Ag16Sn7WTe8S16 [Fmm2], element: Sn by r2SCAN+rVV10, calibrated → isomer shift of ¹¹⁹Sn 1.78 mm/s
titanium niobium chromium antimonide Ti8Nb2CrSb5 [I422] by r2SCAN → elongation of the equilibrium shape 1.02, flatness of the equilibrium shape 1, share of the equilibrium shape on its main form of face 24 %, mean surface energy of the equilibrium shape 1.49 J/m², formation energy of a 5 nm particle -0.239 eV per atom, sphericity of the equilibrium shape 0.97
BiGa7Ti8F48 [P-1] by r2SCAN+U (remark: the magnetic order is undecided) → largest atomic moment 0.73 μB, magnetisation 0.11 T, lead of parallel spins over the best other order 0.0 meV per magnetic atom
intermetallic PtAg3(111) surface [Pm-3m] by r2SCAN → work function 4.68 eV
potassium sodium selenide K3NaSe2 [Ibam] by r2SCAN+rVV10 → energy of formation -1.26 eV per atom
Ba2TeSe3 [Immm] by r2SCAN+rVV10, harmonic → lowest optical phonon at Γ (negative if imaginary) by r2SCAN -44 cm⁻¹, highest phonon at Γ without the LO shift by r2SCAN 174 cm⁻¹, lowest phonon among the waves that double the cell (negative if imaginary) by r2SCAN -43 cm⁻¹, most imaginary phonon (negative, or 0 if there is none) by r2SCAN -44 cm⁻¹, top of the phonon spectrum by r2SCAN 198 cm⁻¹
lutetium aluminum boride LuAlB4 [Cmmm], (001)-oriented surface by r2SCAN+rVV10 → work function 3.48 eV
AgInSeS(011) surface [I212121] by r2SCAN → surface energy 0.37 J/m²
tantalum gallium carbide Ta4GaC3 [P63/mmc] by a learned potential, on slabs that it relaxed and DFT didn't → mean surface energy of the equilibrium shape, from slabs that a learned potential relaxed and DFT didn't 2.74 J/m², share of the equilibrium shape on its main form of face, from slabs that a learned potential relaxed and DFT didn't 41 %, flatness of the equilibrium shape, from slabs that a learned potential relaxed and DFT didn't 1, elongation of the equilibrium shape, from slabs that a learned potential relaxed and DFT didn't 1.07, sphericity of the equilibrium shape, from slabs that a learned potential relaxed and DFT didn't 0.93
yttrium indium sulfide Y3InS6 [Cmc21] by r2SCAN+rVV10 → volume 23.4 Å³ per atom
intermetallic CaLaPt [P4/mmm] by r2SCAN → energy of formation -0.88 eV per atom
VCrAlC [P-3m1], (10-10) surface by r2SCAN → work function 4.41 eV
calcium scandium telluride CaSc2Te4 [R-3m] by HSE06 → calculated band gap 1.57 eV
zirconium tin oxide Zr5Sn3O [P63/mcm] by r2SCAN+rVV10 → volume 19.6 Å³ per atom
lanthanum zirconium oxide La2Zr2O7 [Fd-3m], (211)-oriented surface by band alignment in G0W0 (on r2SCAN's bands) (remark: a learned potential puts a cut that couldn't be used 0.40 J/m² lower) → electron affinity by G0W0 0.76 eV
intermetallic LuNiGa2(010) surface [Cmcm] by RPBE (remark: on (010), next to Lu) → barrier to splitting adsorbed CO2 in RPBE 1.22 eV
Zr8CO3(20-3) surface [C2/m] by r2SCAN → surface energy 1.63 J/m²
enargite-type Cu3PS4 by r2SCAN+rVV10 → volume 16.9 Å³ per atom [measured: volume = 17.52 Å³/atom (diffraction)]
tantalum nitride Ta2N [P-31m], (11-21)-oriented surface by r2SCAN → adsorption energy of F by r2SCAN -2.414 eV
Mg8Ge7CAs12P4 [P1] by r2SCANh → calculated band gap with spin-orbit coupling 1.72 eV, density 3.94 g/cm³, energy above competing phases 109 meV/atom
barium zinc antimonide Ba3Zn2Sb4 [C2/m] by r2SCAN → density 5.63 g/cm³, energy above competing phases 10 meV/atom, cohesive energy 3.07 eV/atom, states at Fermi level 0.10 per eV per atom
Zn3AlAsS3(11-23) surface [R3m] by r2SCAN (remark: may be polar) → surface energy 0.79 J/m²
Ag2CdZn3Ga2S8 [P1] by DD-r2SCANH with spin-orbit coupling → excess of the least direct gap over the band gap by DD-r2SCANH 0.00 eV
copper magnesium tin sulfide Cu2MgSnS4 [I-42m], (001)-oriented surface by the study of adsorption in HSE06+D4 (starting from r2SCAN's structures) → adsorption energy of O by HSE06+D4 2.04 eV, adsorption energy of S by HSE06+D4 1.16 eV, adsorption energy of O less that of S by HSE06+D4 0.877 eV